Computed values

| compound | symmetry | functional | E_f [eV/atom] | measured |
|---|---|---|---|---|
| YbRuB₄ (ytterbium ruthenium boride) | Pbam | r2SCAN meta-GGA | -0.62 | - |
| KNbO₃ (potassium niobium oxide) | Pm3̄m | r2SCAN meta-GGA | -2.77 | KNbO3 (orthorhombic perovskite, Amm2): formation enthalpy -1336 kJ/mol (powder, 298 K, oxide melt solution calorimetry with thermochemical cycle) |
| ThPtAs | P3m1 | r2SCAN meta-GGA | -1.37 | - |
| intermetallic Pt₄CuZn₈ | Pmm2 | r2SCAN meta-GGA | -0.40 | - |
| GdZnInTe₃ (gadolinium zinc indium telluride) | Cmcm | r²SCAN+rVV10 | -0.90 | - |
| intermetallic WNi₄Pd₃ | I4/mmm | r2SCAN meta-GGA | 0.03 | - |
| Cs₃PuO₄(OH)₂·H₂O | P2₁/c | r²SCAN+U | -1.82 | - |
| C17H13CuIN3S | P-1 | r²SCAN+rVV10 | -0.01 | - |
| Cs3LaBi2Te6 | C2/m | r²SCAN+rVV10 | -1.07 | - |
| intermetallic Mg₃Ir₂Al₇ | C2/c | r2SCAN meta-GGA | -0.45 | - |
| intermetallic V₄Pd₅ | I4/mmm | r2SCAN meta-GGA | -0.24 | - |
| intermetallic Ce₂Pt₂Pb | P4/mbm | r2SCAN meta-GGA | -1.09 | - |
| CoRhSb₂ (cobalt rhodium antimonide) | Pmma | r2SCAN meta-GGA | -0.25 | - |
| GdY2Rh2PdTl3 | Amm2 | r2SCAN meta-GGA | -0.66 | - |
| tetragonal LaOF | P4/nmm | r2SCAN meta-GGA | -4.16 | LaOF (R-3m): formation enthalpy -1211 kJ/mol (powder, 298 K, oxide melt drop solution calorimetry) |
| Y4NiSe2S | P2/m | r2SCAN meta-GGA | -1.67 | - |